Computed values

When CdZn5S6 [P3m1, No. 156] ((0001) plane strained biaxially by +3%, remaining dimensions unchanged) is calculated with PBEsol, the mean distance to the closest neighbouring atom is 2.367 Å, the minimum first-shell coordination distance d_min of Zn is 2.344 Å and the longest Zn–neighbour distance in the first coordination sphere is 2.392 Å. We ran PBEsol on PbSi5 [C2/m, No. 12] ((010) plane strained biaxially by +3%, remaining dimensions unchanged) and found that its mean distance to the closest neighbouring atom is 2.433 Å, its minimum first-shell coordination distance d_min of Pb is 2.660 Å and its longest Pb–neighbour distance in the first coordination sphere is 2.720 Å. We ran rVV10 on WMoO6 [Pmc21, No. 26] and found that its hole effective mass (harmonic mean over directions) is 1.760 m0, its polycrystalline shear modulus in the Voigt-Reuss-Hill approximation is 48.55 GPa and its isotropic Young's modulus in the Voigt–Reuss–Hill (VRH) scheme is 116.6 GPa. When B2 IrAl [Pm-3m] is calculated with r²SCAN, the cell volume per atom is 13.4 A^3/atom. We ran EAM (force field) on PtPdAu2 [P2/m, No. 10] (uniaxially strained by +1.5% along [100], zero transverse strain) and found that its E(ε) − E(0) is 2.295 meV/atom and its σ (uniaxial, tension positive) is 3.005 GPa. When GaAs (gallium arsenide) is calculated with GFN1-xTB (tight binding) (remark: without LO-TO splitting), the highest Γ-point phonon frequency is 213 cm⁻¹. In experiments on GaAs (F-43m), the highest zone-centre phonon is 267.5 cm⁻¹ (zone-centre TO phonon). When SnSi3Ge4 [Amm2] (at 2 GPa) is calculated with PET-MAD-S 1.6 (machine-learned potential), the cell volume per atom is 22.5 A^3/atom. We ran PBE on CoNi5Al6 [P2/m, No. 10] ((001) plane strained biaxially by -2.4%, remaining dimensions unchanged) and found that its N(E) within ~0.4 eV of EF is 0.480 states/eV per atom, its spin polarization near the Fermi level is -0.56 %, its max. atomic spin moment ms is 0.213 Bohr magnetons, its E(ε) − E(0) is 17.54 meV/atom and its mean biaxial stress (tension positive) is -10.06 GPa. We ran PBE on PbNbAsO6 [P312] and found that its Debye temperature derived from elastic moduli is 348.5 K. We ran LDA on CdZn2Sn [F-43m, No. 216] (remark: doubtful: it includes the strain energy of another functional's geometry) and found that its ΔHf is 0.23 eV per atom. We ran WC on HoN [Fm-3m] (remark: doubtful) and found that its N(E) within ~0.2 eV of EF is 2.487 states/eV per atom and its spin polarization near the Fermi level is -96.96 %. We ran PBE on tetragonal silicon disulfide [I-42d, No. 122] (uniaxially strained by -4.5% along [100], zero transverse strain) and found that its minimum optical phonon frequency ω_min at the Γ point (imaginary modes negative) is 116.8 cm⁻¹.